- Bi2S3 [R-3m]: PBE+D3(BJ) bulk modulus 38 GPa [experimental value: Bi2S3 (Pnma): bulk modulus 38.9 GPa (powder, pressure-volume equation of state)]
- Sr2HfTiO6 [Pmm2], -1.5% biaxial strain in the (100) plane: DFT (PBEsol) longest distance from Hf to its first shell of neighbours 2.034 Å, strain normal to the (100) plane 0.815 %
- NbFeSb [F-43m], [001]–[110] shear strain: +2.25%: PET-OMat-S (machine-learned potential) energy relative to the unstrained cell 1.844 meV/atom, shear stress 1.497 GPa
- TiNbNi2Si4 [P2/m]: MACE-MPA-0 (machine-learned potential) bulk modulus 167 GPa
- Y3Al2GaO9 [P-3m1]: HSE06@PBE computed band gap 4.63 eV
- ordered Mg0.75Zn0.25O [R3m]: rigid-ion Morse (force field) volume 9.5 Å³ per atom
- ordered MoS0.5Se1.5, nanosheet, ε_biax = +2.25% in plane: Stillinger-Weber (force field) energy relative to the unstrained cell 12.05 meV/atom, mean in-plane stress, positive in tension 2.643 N/m
- GaTe, nanosheet, ε_biax = -1.2% in plane: HSE06@PBE electron affinity 3.43 eV
- Ni [Fm-3m]: DFT (PBE) net moment 0.62 μB per atom [experimental value: saturation moment per atom 0.606 μB (fcc, 0 K)]
- zinc-blende ScN: SevenNet-l3i5 (machine-learned potential) bulk modulus 147 GPa [experimental value: ScN (Fm-3m): bulk modulus 221 GPa (powder, synchrotron XRD in a diamond anvil cell to 53.9 GPa)]
- CuInSe2 [P3m1]: vdW-DF-cx computed band gap 0.00 eV [experimental value: CuInSe2 (chalcopyrite, I-42d): band gap 0.99 eV]
- GaSe, nanosheet: optB88-vdW computed smallest direct gap 1.835 eV
- GeTeO4 [Cmmm]: DFT (PBEsol) volume 11.9 Å³ per atom
- B1 GeC, under biaxial strain of +1.5% in the (001) plane: PET-OMat-S (machine-learned potential) energy relative to the unstrained cell 4.618 meV/atom, mean in-plane stress, positive in tension 4.611 GPa
- Ta4CN3 [Pm-3m]: DFT (PBEsol) energy of formation -0.97 eV per atom
- SnWO5 [I4mm], under 20 GPa pressure: DFT (r2SCAN) volume 15.0 Å³ per atom
- ordered Ge0.5Si0.5O2 [Cmmm], -2.4% [100] uniaxial strain: DFT-LDA computed smallest direct gap 2.737 eV
- Ga2AlAs2Sb [Cm]: PET-OMAD-S+D3(BJ) (machine-learned potential) energy of formation -0.20 eV per atom
- Y3Sc2InP6 [P3m1]: PET-OMAD-S (machine-learned potential) energy of formation -1.31 eV per atom
- ordered Sc0.5In0.5N [Pmmm]: DFT (r2SCAN) (remark: doubtful: it includes the strain energy of another functional's geometry) energy relative to the Pmm2 order -15.21 meV/atom
- TaNbC [P3m1], ordered, space group P3m1, 17% unlike pairs: DFT (r2SCAN) energy of formation -0.67 eV per atom
- PbGeZrTiO6 [Pmm2], cell parameters taken from SnPbZrTiO6: DFT (PBEsol) (remark: doubtful) mean electron mass 0.43 electron masses
- Sn2Sb2Te5 [R3m], under biaxial strain of -1% in the (0001) plane: r²SCAN+rVV10 volume 32.8 Å³ per atom
- Fe2CoNiB4 [Pm]: MACE-MPA-0 (machine-learned potential) energy of formation -0.33 eV per atom
- LiBiTiSnO6 [R3]: revTPSS mean electron mass 2.89 electron masses
- ordered PdSe1.5S0.5 [P2_1], under biaxial strain of +1% in the (001) plane: rev-vdW-DF2 density of states within about 0.4 eV of the Fermi level 0.277 states/eV per atom, energy relative to the unstrained cell 1.408 meV/atom, mean in-plane stress, positive in tension 1.147 GPa
- HgNb2 [P6_3/mmc]: MACE-MPA-0 (machine-learned potential) elastic constant C44 33.27 GPa
- NiCoO2 [R-3m]: DFT (PBE) (remark: doubtful) density of states within about 0.2 eV of the Fermi level 0.340 states/eV per atom
- PtLi4 [Im-3m]: PET-OMat-S (machine-learned potential) shear modulus (Hill average) 14.66 GPa, Young's modulus (Hill average) 38.27 GPa, elastic constant C11 54.92 GPa, elastic constant C12 21.79 GPa, elastic constant C44 13.51 GPa, Poisson's ratio (Hill average) 0.306
- rock-salt GeS: MACE-MPA-0 (machine-learned potential) bulk modulus 71 GPa [experimental value: GeS (alpha-SnS type, Pnma): bulk modulus 40.7 GPa]
- CsSnI2Br [P4/mmm], under biaxial strain of +2.4% in the (001) plane: DFT-LDA (remark: doubtful) energy relative to the unstrained cell 7.713 meV/atom
- ordered Mg0.5Cd0.5S [P3m1]: DFT (PBEsol) lowest optical phonon at the zone centre (negative if imaginary) 59.70 cm⁻¹